Calculated properties

formula, space group, case, functional, remark, result, measured
cubic AgTlGeF6, "F-43m, no. 216", in the NaTlGeF6 lattice, DFT (PBEsol), -, effective mass of electrons 0.83 m_e, -
trigonal PdAuSb2, "P-3m1, no. 164", -, MACE-MPA-0 (machine-learned potential), -, atomic volume 22.8 Å³/atom, -
orthorhombic TiRu3Al5, "Imm2, no. 44", at p = 7.5 GPa, TASK, -, density of states within about 0.2 eV of the Fermi energy 0.356 states/eV per atom, -
monoclinic PdAuCu3, "C2/c, no. 15", -, DFT (PBEsol), -, bulk modulus 178 GPa, -
hexagonal ScAuAl, "P-62m, no. 189", in the ScAuIn lattice, r2SCAN meta-GGA, -, density of states within about 0.2 eV of the Fermi energy 0.291 states/eV per atom, -
TiPt4Cu, F-43m, -, DFT (PBEsol), doubtful, "VRH Poisson's ratio 0.325; speed of sound (longitudinal, polycrystalline) 4.671 km/s", -
tetragonal Bi2MoO6, "I-42m, no. 121", -, GW (G₀W₀@HSE06), -, calculated electronic band gap 4.14 eV, "Bi2MoO6 (orthorhombic gamma (Aurivillius), Pca21): band gap = 2.64 eV (powder, UV-visible diffuse reflectance)"
trigonal K2BaMnV2O8, "P-3m1, no. 164", "+2% biaxial strain in (11-20), no Poisson relaxation", DFT (PBEsol), -, effective mass of electrons 1.64 m_e, -
orthorhombic silicon diselenide, "C222_1, no. 20", -, PBEsol+D3(BJ), -, calculated electronic band gap 1.66 eV, SiSe2 (phase not stated): band gap = 2.4 eV
cubic TiCu3, "Pm-3m, no. 221", -, DFT (PBEsol), -, density of states within about 0.2 eV of the Fermi energy 1.456 states/eV per atom; Fermi-surface average of v_F 2.242 10⁵ m/s; spin polarisation near the Fermi level 25.82 %; G_VRH 36.72 GPa; isotropic Young's modulus in the Voigt–Reuss–Hill (VRH) scheme 101.6 GPa; single-crystal elastic constant C12 136.3 GPa, -
tetragonal Ti2Fe, "I4/mmm, no. 139", -, PET-OMat-S (machine-learned potential), -, "single-crystal elastic constant C44 47.19 GPa; VRH Poisson's ratio 0.322; speed of sound (longitudinal, polycrystalline) 6.160 km/s; transverse elastic wave velocity in the polycrystal 3.159 km/s; Debye temperature derived from elastic moduli 435.6 K", -
rhombohedral rhenium hexafluoride, "R-3, no. 148", -, rev-vdW-DF2, -, density of states within about 0.2 eV of the Fermi energy 0.975 states/eV per atom; spin polarisation near the Fermi level 99.53 %; maximum site-projected spin moment 0.775 μB, -